How well do first-principles methods describe C4H3N5O3 (P21/c)?

Volume: calculated: r²SCAN+rVV10 10.25 Å³/atom | lab: 11.13 Å³/atom (293 K, diffraction)